Simulation summary

Task: estimate the rVV10 result for MgY<sub>2</sub>Te<sub>4</sub> (R-3m).
Answer: direction-averaged hole mass m<sub>h</sub> (harmonic mean) 0.589 mₑ, G<sub>H</sub> 17.47 GPa, VRH-averaged elastic modulus E 44.20 GPa, elastic stiffness c11 66.14 GPa and elastic stiffness c12 19.79 GPa

Q: What does DFT (PBEsol) give for RbBaAs (P4/nmm) (remark: doubtful)?
A: The ε<sub>∞</sub> (isotropic average) is 6.168, the mean phonon thermal conductivity κ<sub>ph</sub> at a temperature of 300 K is 1.294 W m-1 K-1, the lattice thermal conductivity perpendicular to the c axis at room temperature is 1.393 W m-1 K-1, the lattice contribution to the c-axis thermal conductivity at room temperature is 1.095 W m-1 K-1, the directionally averaged lattice thermal conductivity at room temperature without isotope scattering is 1.295 W m-1 K-1 and the directionally averaged long-wavelength refractive index is 2.484.

Task: estimate the HSE12+SOC result for Bi<sub>4</sub>O<sub>7</sub> (P-1) (+1% isotropic strain within the (001) plane).
Answer: theoretical direct gap E<sub>g</sub>,dir 2.651 eV
When unstrained Bi4O7 (P-1) is measured, the band gap is 1.89 eV (optical gap quoted from earlier work).

Task: estimate the r2SCAN meta-GGA result for NaLiCuPS<sub>4</sub> (I-4) (+1.6% isotropic strain within the (001) plane).
Answer: a-axis length 6.097 Å, cell length c 8.449 Å, density 2.672 g/cm^3, mean nearest-neighbor separation 2.245 Å, smallest first-neighbour distance of lithium 2.490 Å and largest Li–ligand distance in the first coordination shell 2.490 Å

Task: estimate the AM05 result for BaSiCl6 (Fm-3m) (remark: doubtful).
Answer: direction-averaged hole mass m<sub>h</sub> (harmonic mean) 3.087 mₑ

Q: What does PBEsol+D3 give for cadmium telluride (CdTe) (uniaxial strain ε = +1.6% along [110])?
A: The elastic strain energy is 0.899 meV atom⁻¹ and the stress along the uniaxial loading direction (positive for tension) is 0.537 GPa.

Task: estimate the DFT (PBEsol) result for BaNi<sub>2</sub>Ga<sub>2</sub> (I4/mmm).
Answer: bulk modulus 66 GPa

Q: What does MS2 give for IrRh<sub>2</sub> (I4/mmm)?
A: The electronic density of states near the Fermi level (within about 0.2 eV) is 1.031 states/eV per atom and the average band velocity magnitude at E<sub>F</sub> is 5.833 10⁵ m/s.

Task: estimate the r2SCAN meta-GGA result for ordered CaSe<sub>0.25</sub>Te<sub>0.75</sub> (R3m).
Answer: V/N 41.9 Å3/atom

Q: What does r2SCAN meta-GGA give for NbV<sub>2</sub>Al<sub>3</sub> (C2/m) (remark: without LO-TO splitting)?
A: The highest optical phonon frequency at Γ is 372 cm^-1.

Q: What does HSE06 hybrid DFT give for WFe<sub>3</sub>Si<sub>2</sub> (P4/mmm) (remark: without LO-TO splitting)?
A: The highest optical phonon frequency at Γ is 479 cm^-1.

Task: estimate the MACE-MPA-0 (machine-learned potential) result for wurtz-stannite Cu<sub>2</sub>CdSiS<sub>4</sub> (pressurized to 5 GPa).
Answer: V/N 18.5 Å3/atom
In experiments on Cu2CdSiS4 (Pmn21) at ambient pressure, the volume is 19.24 Å³/atom (diffraction).

Task: estimate the r2SCAN meta-GGA result for Sc3Co6ZnIn2 (C2/m).
Answer: avg. NN distance at the Zn site (14 neighbors) 2.788 Å

Task: estimate the OFR2 result for Pb<sub>2</sub>AsI (R-3m).
Answer: electronic density of states near the Fermi level (within about 0.2 eV) 0.045 states/eV per atom

Q: What does HSE06 hybrid DFT give for WGe2 (I4/mmm) (-0.5% uniaxial strain along [110])?
A: The theoretical energy gap is 0.00 eV.

Task: estimate the HSE06 hybrid DFT result for Sc2MoZn5 (I4mm).
Answer: electronic density of states near the Fermi level (within about 0.2 eV) 0.528 states/eV per atom